First-principles data

Q: What does DFT (r2SCAN) give for Hf3Zr3C [P1]?
A: The mean distance from Zr to its nearest neighbour is 2.287 Å.

Task: estimate the HSE06+D3(BJ) result for 1T-stannic selenide (under uniaxial strain of +1.5% in the [1-100] direction).
Answer: calculated smallest direct gap 1.768 eV
When unstrained SnSe2 (CdI2 type, P-3m1) is measured, the smallest direct gap is 1.97 eV (single crystal, 77 K, allowed direct transitions, optical absorption edge).

Q: What does DFT (r2SCAN) give for rutile chromium(IV) oxide [P42/mnm] (remark: not the ground state)?
A: The volume is 9.5 Å³ per atom.
As measured, CrO2 (P42/mnm) has a volume of 9.50 Å³/atom (diffraction).

Task: estimate the DFT (LDA) result for Sr3STe2 [I4/mmm].
Answer: calculated smallest direct gap 1.835 eV

Task: estimate the PET-OMAD-S (machine-learned potential) result for ordered Zr0.75Ti0.25TaSi [Amm2].
Answer: formation energy -0.71 eV per atom

Task: estimate the DFT (LDA) result for Mo2RuIr5Al4 [I4/mmm] (under uniaxial strain of -0.8% in the [100] direction).
Answer: density of states within about 0.4 eV of the Fermi level 0.330 states/eV per atom

Task: estimate the TASK result for TlNbO4 [P2/c].
Answer: mean electron effective mass 0.85 electron masses

Task: estimate the hybrid DFT (HSE06) result for TiTaCoAl5 [P4/mmm] (remark: not the ground state).
Answer: calculated band gap 0.00 eV

Q: What does DFT (PBEsol) give for Rb2AgAlI6 [Fm-3m]?
A: The shear modulus (Hill average) is 9.37 GPa, the Young's modulus (Hill average) is 24.92 GPa, the elastic constant C11 is 38.33 GPa, the elastic constant C12 is 17.53 GPa, the elastic constant C44 is 8.74 GPa and the Poisson's ratio (Hill average) is 0.330.

Task: estimate the PET-OMAD-S+D3(BJ) (machine-learned potential) result for BAl4As4Sb [I-4m2] (shear strain of +4.5% between the [100] and [001] directions).
Answer: lowest optical phonon at the zone centre (negative if imaginary) 45.07 cm⁻¹

Task: estimate the DFT (r2SCAN) result for W2SeO5 [I4/mmm] (remark: doubtful: the cell and its end members may not have kept one structure).
Answer: energy of mixing from WO3 and WSe3 in the Pm-3m structure 150.8 meV/atom

Q: What does DFT (PBEsol) give for ordered IrPTe0.75S0.25 [R3]?
A: The volume is 17.5 Å³ per atom.

Task: estimate the SCAN+rVV10 result for Sc4LiCu [Cmmm] (remark: doubtful: a missing or small moment may come from starting with too little spin, or none).
Answer: net magnetic moment 0.10 μB per atom

Q: What does OFR2 give for RuZnGaAl [F-43m]?
A: The volume is 13.7 Å³ per atom.

Task: estimate the WC result for CoIn [Pm-3m].
Answer: density of states within about 0.2 eV of the Fermi level 0.690 states/eV per atom, mean Fermi velocity 3.970 10⁵ m/s, spin polarisation near the Fermi level 22.28 % and largest spin moment on one atom 0.495 μB

Q: What does hybrid DFT (HSE06) give for Ba2CuAu [R3m] (remark: without LO-TO splitting)?
A: The highest zone-center phonon frequency is 126 cm⁻¹.